* FeB, thin (001)-oriented layer, around 8 angstroms thick, outermost iron swapped out for manganese: DFT (PBEsol) net magnetic moment 0.89 μB per atom
* Ru₃Pd [Pm3̄m], (111) face, 4.4 Å thick layer: DFT (PBEsol) work function 5.26 eV
* Ta₂ScYO₈ [P1]: DFT (PBE) (remark: doubtful: it includes the strain energy of another functional's geometry) energy of mixing from ScTaO4 and YTaO4 in the Pc structure 29.84 meV/atom
* Cu₂SrN₂ [P2/m], (110) face, 10.0 Å thick layer: DFT (PBE) work function 3.63 eV
* W₂MoO₉ [Cmmm]: PBEsol+U (remark: doubtful) hole mass (harmonic mean over directions) 1.849 m_e
* Al₂AsN [P4̄m2]: DFT (PBE) volume 16.2 Å³ per atom
* Si₄C₃Ge [Pm], Ga_Si defect (next to 4 C), 1 in every 16 substituted: DFT (PBEsol) density of states within about 0.4 eV of the Fermi level 0.079 states/eV per atom
* Al₂NP [P3m1]: B3LYP calculated widest gap near the Fermi level 0.778 eV, calculated gap between filled and empty levels 0.778 eV
* MoW₂ [C2/m]: DFT (PBE) density of states within about 0.2 eV of the Fermi level 0.509 states/eV per atom
* PdCuNiCo [Pmm2]: DFT (PBE) density 9.649 g/cm³, mean distance to the nearest neighbour 2.510 Å, lattice constant a 2.641 Å, lattice constant b 3.538 Å, lattice constant c 10.59 Å, mean distance from Cu to its 12 nearest neighbours 2.603 Å
* Ruddlesden–Popper TiLaKO₄: MACE-MPA-0+D3(BJ) (machine-learned potential) volume 14.2 Å³ per atom [experimental value: volume = 14.20 Å³/atom (298 K, diffraction)]
* CdCaAsBr [P6̄m2]: PBE+D3(BJ) calculated band gap 0.00 eV